Simulation summary

* orthorhombic magnesium germanium nitride (space group Pna2_1, no. 33), biaxially strained by -3% in the (001) plane: DFT-PBEsol theoretical VBM–CBM gap 3.14 eV [lab value: MgGeN2 (Pna21): band gap 4.28 eV (film, optical transmittance)]